{"compound": "Ga5LaPd", "space_group": "P4/mmm", "method": "LDA", "D(E) averaged from about 0.4 eV below to about 0.4 eV above EF [states/eV per atom]": 0.425}
{"compound": "Sr2Cu2ZnO2Se2", "space_group": "I4/mmm", "system": "(100) surface, 4.0 Å film", "method": "LDA", "calculated smallest direct gap [eV]": 0.348, "expt.": "bulk Sr2Cu2ZnO2Se2 (I4/mmm): band gap 2.2 eV"}
{"compound": "OPb2Ti6", "space_group": "P-3m1", "system": "(10-10) surface plane, 5.1 Å slab", "method": "r2SCAN+rVV10", "surface energy σ [J/m^2]": 1.6}
{"compound": "MnNiS4", "space_group": "C2/m", "system": "sheet, 2 layers", "method": "rVV10", "remark": "doubtful", "near-EF spin polarization [%]": -29.88}
{"compound": "BaO6Sb2", "space_group": "P-31m", "method": "r²SCAN", "C44 [GPa]": 35.54, "polycrystalline Poisson's ratio ν (Hill average)": 0.304, "longitudinal wave velocity of the polycrystalline aggregate [km s⁻¹]": 5.288, "isotropic aggregate VS [km s⁻¹]": 2.805, "Debye temperature (elastic) [K]": 371.8}
{"compound": "Ca3Mg4Sc", "space_group": "P4/mmm", "system": "(1 1 0) surface plane, 13.4 Å slab", "method": "GGA-PBEsol", "surface energy σ [J/m^2]": 0.7}
{"compound": "ordered Cd0.4Zn0.6S0.2Se0.8", "space_group": "C2", "system": "neutral V_Se defect (next to 1 Cd and 3 Zn), 40-atom cell, μi = μi(pure element)", "method": "SG4", "remark": "doubtful: it includes the strain energy of another functional's geometry", "E_f [eV]": 3.2}
{"compound": "Al4GeN6Zn", "space_group": "Cm", "system": "neutral V_N defect (site 3 of 4), 36-atom cell, μi = μi(pure element)", "method": "r2SCAN+rVV10", "remark": "doubtful: it includes the strain energy of another functional's geometry", "E_f [eV]": 4.4}